{"compound": "monoclinic rubidium tetrachloroaurate (RbAuCl4)", "space_group": "No. 15", "method": "r2SCAN+rVV10", "volume [Å³ per atom]": 28.1, "measured": "volume 29.33 Å³/atom (diffraction)"}